Calculations on IrOs2Te6 [#62] (compare: mixture) with RPBE yield a RPBE equilibrium volume of 24.76 Å³ per atom and a formation energy computed using the RPBE functional of -0.076 eV atom⁻¹.
Calculations on SrMg3Cd2 [#191] (compare: mixture) with RPBE yield a RPBE equilibrium volume of 27.94 Å³ per atom and a formation energy computed using the RPBE functional of -0.175 eV atom⁻¹.
Calculations on Ti3ON [#148] (compare: mixture) with RPBE yield a RPBE equilibrium volume of 11.54 Å³ per atom and a formation energy computed using the RPBE functional of -1.613 eV atom⁻¹.
Calculations on Dy6MgSc2HfS14 [#10] (compare: mixture) with RPBE (remark: 4f levels left out) yield a RPBE equilibrium volume of 21.96 Å³ per atom and a formation energy computed using the RPBE functional of -1.847 eV atom⁻¹.
Calculations on K5Li2Te2 [P4/nmm] (compare: mixture) with RPBE yield a RPBE equilibrium volume of 48.06 Å³ per atom and a formation energy computed using the RPBE functional of -0.696 eV atom⁻¹.
With RPBE, we obtain for Cs8Pt [I4/m] (compare: mixture) a RPBE equilibrium volume of 103.76 Å³ per atom and a formation energy computed using the RPBE functional of 0.037 eV atom⁻¹.
Calculations on Ni3InGe2 [#191] (compare: mixture) with RPBE yield a RPBE equilibrium volume of 15.67 Å³ per atom and a formation energy computed using the RPBE functional of -0.252 eV atom⁻¹.
Experimentally, AlAsO4 (P3121) has a volume of 13.63 Å³/atom (293 K, diffraction) and a formation enthalpy of -1431.1 kJ/mol, or -2.4721 eV/atom (298.15 K). Calculations on AlAsO4 [#109] (compare: structure) with RPBE yield a RPBE equilibrium volume of 9.59 Å³ per atom and a formation energy computed using the RPBE functional of -1.687 eV atom⁻¹.
Calculations on Li2NdAgBi [#129] (compare: mixture) with RPBE (remark: 4f levels left out) yield a RPBE equilibrium volume of 23.36 Å³ per atom and a formation energy computed using the RPBE functional of -0.503 eV atom⁻¹.
With RPBE, we obtain for Ni5O4S [#194] (compare: mixture) a RPBE equilibrium volume of 10.33 Å³ per atom, a formation energy computed using the RPBE functional of -0.399 eV atom⁻¹ and a largest atomic magnetic moment calculated with the RPBE functional of 1.42 μ_B.
With RPBE, we obtain for Si13C14P [#146] (compare: mixture) a RPBE equilibrium volume of 10.56 Å³ per atom and a formation energy computed using the RPBE functional of -0.106 eV atom⁻¹.
In experiments on WNi4 (I4/m), the volume is 11.67 Å³/atom (diffraction). With RPBE, we obtain for WNi4 [I4/m] (compare: elements) a RPBE equilibrium volume of 12.00 Å³ per atom and a formation energy computed using the RPBE functional of -0.097 eV atom⁻¹.